First-principles data

CuAl5 (P2/m) (on the lattice of AgAl5) was studied in DFT-LDA, where its average DOS within approximately ±0.2 eV of the Fermi level equals 0.390 states/eV per atom.
Within HSE06 hybrid DFT, Al2As3Ga (I-4m2) (-2.4% isotropic strain within the (110) plane) is found to have a calculated Eg^dir of 2.036 eV.
Within DFT (PBEsol), Al2B2GaSb5 (R3m) (-0.5% [0001] uniaxial strain) (remark: without LO-TO splitting) is found to have an ω_max(Γ) of 569 cm⁻¹.
Within r2SCAN meta-GGA, ordered Hf0.5Zr0.5SiO4 (I-4) (-1.2% isotropic strain within the (001) plane) is found to have a mean atomic volume of 9.7 Å3/atom.
Within r2SCAN+rVV10, FeNbTi2V2 (C2/m) (-1.5% isotropic strain within the (100) plane) (remark: doubtful: the average over energy may be far from the value at the Fermi level itself, and can even change the other way) is found to have an average DOS within approximately ±0.2 eV of the Fermi level of 0.796 states/eV per atom.
D022-Mn3Ga (I4/mmm) (-2% uniaxial strain along [001]) was studied in DFT (PBEsol), where its calculated band-gap energy equals 0.00 eV. Experiment gives unstrained Mn3Ga (tetragonal DO22, I4/mmm) a band gap of 0 eV (a metal, no gap).
Al2Co3W (P4/mmm) was studied in MS-PBEl, where its calculated band-gap energy equals 0.00 eV.
GaNaO2 (R-3m) was studied in r2SCAN meta-GGA, where its mean atomic volume equals 10.2 Å3/atom. In experiments on GaNaO2 (Pna21), the volume is 13.12 Å³/atom (diffraction).
monoclinic Ga2O3 (-2% isotropic strain within the (001) plane) was studied in DFT (PBEsol), where its static dielectric constant κ equals 11.8. Measurements on unstrained Ga2O3 (β, monoclinic, C2/m) find a static permittivity of 10.
Within HSE06+D3(BJ), CuC2NH2Br (P-1) (-1.2% biaxial strain in the (010) plane) is found to have a min. optical phonon freq. at Γ (imag. as negative) of 45.46 cm⁻¹.
Within DFT-LDA, B2Ni2Zr (I4/mmm) is found to have an average DOS within approximately ±0.2 eV of the Fermi level of 0.572 states/eV per atom.
Within MACE-MPA-0 (machine-learned potential), ordered Mg0.5Hg0.5S0.75Se0.25 (R3m) (-1% isotropic strain within the (11-20) plane) is found to have a mean atomic volume of 25.8 Å3/atom.
Within r2SCAN meta-GGA, ordered Ga0.4Sc0.4Al0.2N (R3m) (12 GPa) is found to have a calculated Eg^dir of 1.778 eV.
Within DFT-LDA, ordered Cd0.25Zn0.75Se0.75Te0.25 (Cm) (+1.5% [001] uniaxial strain) is found to have a calculated band-gap energy of 0.20 eV.
Within GAM, delta-Al3Ni2 is found to have a mean atomic volume of 13.7 Å3/atom.
Within r2SCAN meta-GGA, VWC (P31m) is found to have a phonon contribution to the basal-plane electrical resistivity at 300 K of 41.89 micro-ohm cm, an e-ph resistivity at 300 K (I ∥ c) of 32.36 micro-ohm cm, an electron-phonon mass enhancement parameter λ of 0.589 and an electronic mean free path ℓ at 300 K of 3.377 nm.
Si3Sb4 (P63/m) was studied in HSE06 hybrid DFT, where its min. optical phonon freq. at Γ (imag. as negative) equals -135.8 cm⁻¹.
HfNbSi2Y2 (P-4m2) was studied in r2SCAN meta-GGA, where its out-of-plane (c-axis) ρλ product equals 48.60 10⁻¹⁶ Ω m².
Within DFT (PBEsol), GaNbPt (F-43m) (remark: without LO-TO splitting) is found to have an ω_max(Γ) of 215 cm⁻¹.
Within optB88-vdW, Rb2SbTe4Y (P2/m) is found to have a mean atomic volume of 37.8 Å3/atom.
RuGe2 (C2/m) was studied in PET-OMAD-S (machine-learned potential), where its mean atomic volume equals 15.2 Å3/atom.
Within HSE06 hybrid DFT, ordered Cd0.75Zn0.25Se (Amm2) is found to have a calculated band-gap energy of 1.56 eV.
AgAuCs2Te2 (P-6m2) was studied in MACE-MPA-0 (machine-learned potential), where its elastic stiffness coefficient c44 equals 8.07 GPa, its Poisson's ratio from the Hill-averaged bulk and shear moduli equals 0.275, its polycrystalline P-wave velocity equals 2.570 km/s, its polycrystalline shear wave velocity equals 1.433 km/s and its elastic-constant Debye temperature TD equals 140.6 K.
Within DFT (PBEsol), rock-salt MgSe (Fm-3m) is found to have an enthalpy of formation of -1.27 eV atom⁻¹. Experiment gives MgSe (Fm-3m) a formation enthalpy of -1.41 eV/atom (NaCl type (B1), 298 K).